Simulation summary

* hexagonal close-packed Sn(0001) slab, slab thickness = 10.6 Å: r2SCAN meta-GGA calculated band gap 0.00 eV; vs lab value: bulk Sn (α (gray tin), Fd-3m): band gap 0.0 eV (zero-gap)
* calcium manganese iron germanide CaMnFeGe<sub>2</sub> in I-4m2, No. 119, (100) facet, slab thickness = 7.7 Å: HSE12s calculated band gap 0.00 eV
* ordered Ta<sub>0.5</sub>Nb<sub>0.5</sub>Zn<sub>3</sub> in P4/mmm, No. 123: DFT (PBEsol) calculated band gap 0.00 eV
* Co-Pt compound Co<sub>5</sub>Pt<sub>4</sub> in I4/mmm, No. 139, (110) facet, slab thickness = 11.1 Å: PBEsol+DMFT calculated band gap 0.00 eV
* MnCrPt6 in P4/mmm: DFT (PBEsol) calculated band gap 0.00 eV
* cesium lithium bismuth bromide CsLi<sub>2</sub>BiBr<sub>6</sub> in R-3, No. 148, (11-20) facet, slab thickness = 6.9 Å: HISS calculated band gap 4.42 eV
* In<sub>2</sub>AlSi<sub>3</sub>C<sub>3</sub>N<sub>3</sub> in P31m, No. 157: PBE0 calculated band gap 4.14 eV
* plutonium bromide PuBr<sub>3</sub> in Cmcm, No. 63: HSE06+D3(BJ) (remark: doubtful) calculated band gap 2.61 eV
* Sr4AsP3F4 in Cm: DFT (PBEsol) (remark: doubtful: it relaxed to a cell whose proportions differ from the given one's by over 8%) calculated band gap 0.00 eV
* AgScSrTe<sub>2</sub>Se in Cmc2<sub>1</sub>, No. 36: HSE06 hybrid DFT calculated band gap 1.22 eV
* ordered Zn<sub>0.25</sub>Cd<sub>0.75</sub>Te in P1, No. 1: GW (G0W0@r2SCAN) calculated band gap 1.72 eV
* cubic Al<sub>3</sub>Ti(111) slab, slab thickness = 9.1 Å: HSE06 hybrid DFT calculated band gap 0.00 eV; vs lab value: bulk Al3Ti (phase not stated): band gap 0 eV (metallic, no gap)
* Hg2AlIn7Sb8Te2 in Pm: DFT (PBEsol) calculated band gap 0.00 eV
* SrCuO2 in Cmmm: HSE12s+SOC calculated band gap 0.00 eV; vs lab value: SrCuO2 (Cmcm): band gap 1.42 eV (single crystal, 300 K, polarized absorption)
* rubidium magnesium rhodium chloride RbMgRhCl<sub>6</sub> in P312, No. 149, (11-20) facet, slab thickness = 9.4 Å: HISS calculated band gap 3.34 eV
* Cr<sub>3</sub>VNb<sub>2</sub>W<sub>2</sub>C<sub>6</sub> in Pm, No. 6: r2SCAN meta-GGA calculated band gap 0.00 eV